{"compound": "LaAgGa", "space_group": "P63/mmc", "method": "PBEsol", "atomic volume [Å³ per atom]": 22.8}
{"compound": "BaCo2Si", "space_group": "Pmmn", "method": "MACE-MPA-0 (machine-learned potential)", "atomic volume [Å³ per atom]": 20.5}
{"compound": "La2S2Te", "space_group": "Immm", "method": "PBEsol", "atomic volume [Å³ per atom]": 34.8}
{"compound": "Al3BN3P", "space_group": "Cm", "method": "mBEEF", "atomic volume [Å³ per atom]": 11.2}
{"compound": "Nb3WFe2", "space_group": "P4/mmm", "method": "PBEsol", "atomic volume [Å³ per atom]": 14.9}
{"compound": "Ta2IrAl3", "space_group": "P63/mmc", "method": "r2SCAN", "atomic volume [Å³ per atom]": 15.3}
{"compound": "Co5PtCu", "space_group": "I4mm", "method": "EAM (force field)", "atomic volume [Å³ per atom]": 11.7}
{"compound": "Sr3N2", "space_group": "R-3c", "method": "PBEsol", "atomic volume [Å³ per atom]": 22.1}
{"compound": "RbYO2", "space_group": "P63/mmc", "system": "at 10 GPa", "method": "r2SCAN", "atomic volume [Å³ per atom]": 15.6}
{"compound": "T′-phase lanthanum cuprate", "system": "-0.8% isotropic strain within the (100) plane", "expt.": "unstrained La2CuO4 (Cmce): volume 13.58 Å³/atom (diffraction)", "method": "PBEsol", "atomic volume [Å³ per atom]": 13.9}
{"compound": "CrCu5", "space_group": "C2/m", "method": "PBEsol", "atomic volume [Å³ per atom]": 11.9}
{"compound": "SiHBr3", "space_group": "P63", "method": "vdW-DF2", "atomic volume [Å³ per atom]": 31.5}
{"compound": "Hf2TiCrN4", "space_group": "Pmm2", "system": "-1.6% isotropic strain within the (100) plane", "method": "SevenNet-l3i5 (machine-learned potential)", "atomic volume [Å³ per atom]": 10.5}
{"compound": "hexagonal vanadium diboride", "system": "-2.4% isotropic strain within the (0001) plane", "expt.": "unstrained VB2 (P6/mmm): volume 7.93 Å³/atom (295 K, diffraction)", "method": "LDA", "atomic volume [Å³ per atom]": 7.2}
{"compound": "MnFe4Pt3", "space_group": "Pm", "method": "r2SCAN", "atomic volume [Å³ per atom]": 13.7}
{"compound": "Nb7Si", "space_group": "I4/mmm", "method": "GFN1-xTB (tight binding)", "atomic volume [Å³ per atom]": 18.5}
{"compound": "KBrI6", "space_group": "R-3m", "method": "LDA", "remark": "doubtful: it relaxed to a cell whose proportions differ from the given one's by over 8%", "atomic volume [Å³ per atom]": 42.2}
{"compound": "ZrNb2MoS8", "space_group": "P3m1", "method": "rev-vdW-DF2", "atomic volume [Å³ per atom]": 19.7}
{"compound": "Au2ZnO4", "space_group": "I41/a", "method": "PBEsol", "atomic volume [Å³ per atom]": 12.0}
{"compound": "CaTlInPbBr6", "space_group": "R3", "method": "PBEsol", "atomic volume [Å³ per atom]": 35.5}
{"compound": "Fe3Ni5", "space_group": "R-3m", "method": "r2SCAN", "atomic volume [Å³ per atom]": 11.0}
{"compound": "KAgCl3", "space_group": "R-3c", "system": "initial structure: R3c", "method": "PET-OMat-S (machine-learned potential)", "atomic volume [Å³ per atom]": 26.5}
{"compound": "TaWMo3", "space_group": "Cm", "system": "-2.4% isotropic strain within the (001) plane", "method": "r2SCAN", "atomic volume [Å³ per atom]": 15.8}
{"compound": "La4As2SbBi", "space_group": "P2/m", "system": "+1.2% [100] uniaxial strain", "method": "PET-OMAD-S (machine-learned potential)", "atomic volume [Å³ per atom]": 31.9}